crystal, symmetry, case, theory, result, measured
Ni3InGa2, "P6/mmm, #191", carbon interstitial defect, r2SCAN, single-atom carbon binding energy in the host -2.62 eV; relaxation volume of one C interstitial 10.4 Å^3; change in the cell's net magnetic moment due to a single carbon interstitial 0.00 Bohr magnetons, -
KBa4AuS4, "I4/mmm, #139", -, r2SCAN, net spin moment 0.00 Bohr magnetons per atom, -
InTeI, "P21/c, #14", -, HSE06, theoretical band gap 2.41 eV, -
MnCl2, "P-3m1, #164", -, r²SCAN+rVV10, formation energy -1.67 eV per atom, "MnCl2 (R-3m): formation enthalpy -1.663 eV/atom (298 K, quoted from the National Bureau of Standards tables)"
ZrNbNi3Si, "R3m, #160", -, r2SCAN, volumetric mass density 7.98 g/cc; energy relative to competing phases 84 meV atom⁻¹; atomization energy per atom 5.66 eV per atom; total density of states (TDOS) at EF 0.86 per eV per atom, -
scheelite-type BaMoO4, "I41/a, #88", -, HSE06, theoretical minimum direct band gap 5.59 eV, "optical gap 4.47 eV (scheelite, powder, ball-milled 30 min at 850 rpm, crystallite size 27 nm, UV-Vis absorption)"
AgAu6Sc7O14, P63/m, -, r2SCAN, volumetric mass density 7.86 g/cc; energy relative to competing phases 10 meV atom⁻¹; atomization energy per atom 5.69 eV per atom, -
Ba3AgPb3, "C2/m, #12", -, r2SCAN, theoretical band gap 0.00 eV, -
HgSe, "C2/c, #15", -, r²SCAN+rVV10, weighted surface energy of the Wulff shape 0.29 J/m^2; flatness of the equilibrium crystal shape 1.07; elongation of the crystal's equilibrium form 1.13; formation energy of a 5 nm nanoparticle -0.149 eV per atom, -
Ba2TaAs3, Pnma, -, r²SCAN+rVV10, formation energy -1.09 eV per atom, -
NaAlS2, P-4m2, -, r²SCAN+rVV10, net spin moment 0.00 Bohr magnetons per atom, -
Sc2Sn3Bi(118), "I41/amd, #141", -, r2SCAN, surface formation energy 0.68 J/m^2, -